{"formula": "In2GaAlAs4", "sg": "R3m", "case": "Sn substituting for Al, 1 in 4", "xc": "DFT-LDA", "remark": "doubtful: it includes the strain energy of another functional's geometry", "energy of substitution [eV]": 1.18}
{"formula": "GePdY₂(010) surface", "sg": "No. 38", "case": "3.9 Å film", "xc": "WC", "ionisation energy [eV]": 1.60}
{"formula": "Br₂LuS₂Sc", "sg": "No. 25", "xc": "HISS", "calculated bandgap [eV]": 3.72}
{"formula": "AgPdSn₂", "case": "slab cut parallel to the (112̄0) plane, about 10 Å thick, with Sb for the outermost Sn", "xc": "BEEF-vdW", "electronic density of states near the Fermi level (within about 0.2 eV) [states/eV per atom]": 0.386}
{"formula": "Se₃Sn₂Sr", "sg": "No. 26", "xc": "hybrid DFT (HSE06)", "calculated smallest direct gap [eV]": 0.690}
{"formula": "CuAlTe2", "sg": "I-42d", "case": "Ta substituting for Al, 1 in 8", "xc": "DFT (PBEsol)", "energy of substitution [eV]": 2.77}
{"formula": "Y2Cd2AlGa", "sg": "Amm2", "xc": "DFT (r2SCAN)", "theoretical density [g/cm³]": 6.110, "average nearest-neighbor distance [Å]": 2.863, "Al–neighbour distance averaged over the 3 closest atoms [Å]": 2.680, "Ga–neighbour distance averaged over the 3 closest atoms [Å]": 2.680}
{"formula": "CaFeIrP₂(100) surface", "sg": "No. 119", "case": "5.8 Å film", "xc": "hybrid DFT (HSE06)", "remark": "doubtful: it includes the strain energy of another functional's geometry", "surface energy σ [J/m2]": 1.64}
{"formula": "Ag₂In₃(100) surface", "sg": "No. 12", "case": "4.5 Å film", "xc": "DFT (r2SCAN)", "average nearest-neighbor distance [Å]": 2.913, "distance between the top and bottom atomic planes of the slab [Å]": 3.418, "separation of the closest pair of atoms [Å]": 2.905}
{"formula": "AlLiSe₂(110) surface", "sg": "No. 122", "case": "4.1 Å film", "xc": "hybrid DFT (HSE06)", "calculated bandgap [eV]": 4.07, "experimental value": "bulk AlLiSe2 (Pna21): band gap = 3.6 eV (powder, optical band gap)"}
{"formula": "InClBr2", "sg": "P1", "xc": "r2SCAN+D3(BJ)", "calculated smallest direct gap [eV]": 3.374}
{"formula": "SrTe₄Y₂", "sg": "No. 10", "case": "V_Y⁰ defect (site 2 of 2), 28-atom cell", "xc": "DSH", "remark": "doubtful: a hybrid seldom loses a moment, so this one has probably kept a false state from its start", "calculated maximum bandgap in the neighbourhood of the Fermi energy [eV]": 1.491, "calculated electronic gap between occupied and empty levels [eV]": 0.000, "total spin moment per cell [μB]": 0.000, "maximum spin magnetic moment on a single atom [μB]": 0.000}
{"formula": "O₄SnSr₂", "sg": "No. 64", "case": "Pb_Sr defect, 1 in 8", "xc": "hybrid DFT (HSE06)", "calculated maximum bandgap in the neighbourhood of the Fermi energy [eV]": 4.143, "calculated electronic gap between occupied and empty levels [eV]": 4.143, "experimental value": "undoped O4SnSr2 (Cmce): optical gap = 4.6 eV (roughly, at an unstated temperature, by optical absorption)"}
{"formula": "Cr₂GeMnS₆", "sg": "No. 146", "case": "Sb_S defect (site 2 of 2), 1 in 18", "xc": "DFT (PBEsol)", "lattice parameter along the a axis [Å]": 6.033, "lattice constant c [Å]": 16.05, "average distance from the impurity site to the 4 nearest atoms [Å]": 2.614, "atomic volume change ΔΩ/Ω_0 [%]": 4.107}
{"formula": "Mg4SeTe3", "sg": "Amm2", "xc": "GLLB-SC", "m_e* [m_0]": 0.26}
{"formula": "Al₂Co₁₀NbPt₂W", "sg": "No. 44", "xc": "PET-OMat-S (machine-learned potential)", "Voigt–Reuss–Hill shear modulus [GPa]": 75.68, "E_VRH [GPa]": 200.8, "maximum zone-centre phonon frequency ω_max of the modelled cell [cm⁻¹]": 321.0, "ΔE_mix vs. Amm2 NbCo₅PtAl and Amm2 WCo₅PtAl [meV/atom]": 0.161, "Poisson's ratio (Voigt–Reuss–Hill average)": 0.326, "polycrystalline P-wave velocity [km/s]": 5.159}